Computed values

compound	symmetry	system	theory	remark	result	experimental value
HgO₃Ta	No. 148	-	r2SCAN+U	-	cell volume per atom 21 Å³ per atom	-
C₂NTi₃	No. 164	-	r²SCAN	-	ρ 5.07 g/cm3; ΔE vs. competing phases 7 meV atom⁻¹; cohesive energy (E_coh) 7.01 eV per atom; density of states at the Fermi level 0.22 per eV per atom	-
BaBiF₆	No. 21	-	r2SCAN+rVV10	-	ρ 6.10 g/cm3; cohesive energy (E_coh) 4.31 eV per atom	-
Lu₂SnTe₄	No. 62	-	PET-MAD, harmonic, on a structure that the potential relaxed and DFT didn't	-	wavenumber of the lowest-lying q = 0 optical phonon computed with an ML potential (negative for an unstable mode) 22 cm^-1; ML-potential frequency of the top Gamma-point phonon excluding the LO shift 152 cm^-1; MLIP-predicted frequency of the softest cell-doubling mode (negative for an unstable mode) 15 cm^-1; MLIP minimum phonon frequency ω_min (negative if imaginary, otherwise 0) 0 cm^-1; maximum phonon frequency (machine-learning potential) 154 cm^-1; average phonon frequency from a machine-learning interatomic potential 90 cm^-1	-
Cs2AgNiF6	Cmmm	-	r2SCAN+U	-	cell volume per atom 16 Å³ per atom	-
BaH₃Ni	No. 221	-	r²SCAN	-	cell volume per atom 11 Å³ per atom	-
Na3OsO4(OH)2	P21/m	-	r²SCAN	-	degree of spin polarisation of a current flowing in the best direction 0.0 %; max. AM spin splitting 0.00 eV; average AM spin splitting 0.000 eV	-
Al₂C₃N₆	No. 65	-	PBE	-	cell volume per atom 28 Å³ per atom	-
B2 CuPd	-	-	r²SCAN	-	theoretical bandgap energy 0.0 eV	band gap 0 eV (metallic, no gap)
ZnWN2	P63mc	-	r²SCAN	-	cell volume per atom 10 Å³ per atom	-
LiAgS	Cmme	-	PBEsol	-	net magnetic moment μ 0.0 Bohr magnetons per atom	-
CN₆O₂₀Pr₁₀Si₆	No. 1	-	r²SCAN	4f levels left out	theoretical bandgap energy 3.7 eV	-
distrontium rhodate	No. 64	-	r²SCAN	-	E_form -2.2 eV per atom	-
MnNiGe	F-43m	-	r²SCAN	-	bulk elastic modulus 119 GPa	-
silver tetrabromomercurate	No. 65	-	HSE06	-	theoretical bandgap energy 1.8 eV	-
As₂Mn₄Te	No. 166	-	HSE06	-	theoretical bandgap energy 0.9 eV	-
Al₄LaRhSi₂	No. 123	-	r²SCAN	-	bulk elastic modulus 106 GPa	-
cobalt hydroxychloride	No. 166	double counting: following, kelvin: 600	PBEsol+DMFT at 600 K, paramagnetic	-	theoretical energy gap of the paramagnetic state from dynamical mean-field theory 4.2 eV; max. long-lived local moment mz (DMFT, PM phase) 2.9 μB; largest equal-time local moment along one axis in DMFT 2.90 μB	-
Fe₂H₆LiTa	No. 225	non-spin-polarized	r²SCAN	-	E_form 0.1 eV per atom	-
Ba₂NbO₆V	No. 139	-	r2SCAN+U	-	largest atom-resolved magnetic moment 1.49 μB; μ_0M_s 0.00 T; energy change from FM to the most stable non-FM ordering -35 meV per magnetic atom	-
CaO₁₃U₄	No. 2	non-spin-polarized	r²SCAN	-	E_form -3.2 eV per atom	-
N₂TaTi	No. 194	-	r²SCAN	-	largest atom-resolved magnetic moment 0.28 μB; μ_0M_s 0.13 T; Fermi-level spin polarization magnitude 5 %; energy change from FM to the most stable non-FM ordering 3 meV per magnetic atom	-
BeP2O4F4	I4122	-	r2SCAN+rVV10	-	min. optical phonon freq. (Γ point) 9 cm^-1; highest phonon frequency at Γ with the non-analytical term correction 1382 cm^-1	-
Y3Mg2N4Cl	P-3m1	-	HSE06	-	theoretical lowest direct bandgap 0.56 eV	-
lutetium bromide	No. 148	-	HSE06	-	theoretical bandgap energy 5.3 eV	-
Be₃FeV₂	No. 194	-	r²SCAN	-	theoretical bandgap energy 0.0 eV	-
CsF₅Pd₂	No. 74	-	r2SCAN+rVV10	-	largest atom-resolved magnetic moment 1.35 μB; μ_0M_s 0.00 T; energy change from FM to the most stable non-FM ordering -27 meV per magnetic atom	-
Na2PbTiO4	C2	no spin	r²SCAN	-	cell volume per atom 15 Å³ per atom	-
Fe₂O₅V	No. 9	-	r2SCAN+U	-	E_form -2.0 eV per atom	-
NbRuTi₂	No. 129	-	PBEsol	-	net magnetic moment μ 0.0 Bohr magnetons per atom	-
KAu	Fm-3m	-	rev-vdW-DF2	-	E_form -0.2 eV per atom	-
Bi₄Ni₃U₃	No. 220	-	PBEsol	-	largest atom-resolved magnetic moment 1.91 μB; μ_0M_s 0.33 T; Fermi-level spin polarization magnitude 100 %; energy change from FM to the most stable non-FM ordering 26 meV per magnetic atom	-